GGA-PBEsol gives SnSi3 (No. 59) (in the GeSi3 lattice) (remark: doubtful: the gap is so narrow that the bands may be crossed or inverted) a calculated smallest direct gap of 0.076 eV.

Hartree-Fock predicts that WMo3SSe7 (No. 156) (pressure: 1.5 GPa) (remark: doubtful: the k-mesh, or the interpolation on it, may be too coarse) has a calculated smallest direct gap of 3.739 eV.

M06-HF gives tetradymite (Bi2Te2S) (No. 166) a calculated smallest direct gap of 5.215 eV. In experiments on Bi2Te2S (R-3m), the band gap is 0.22 eV (polycrystal, from the Seebeck coefficient against temperature).

r²SCAN gives strontium carbonate (No. 160) (-1.5% axial strain in the [0001] direction) a calculated smallest direct gap of 5.364 eV.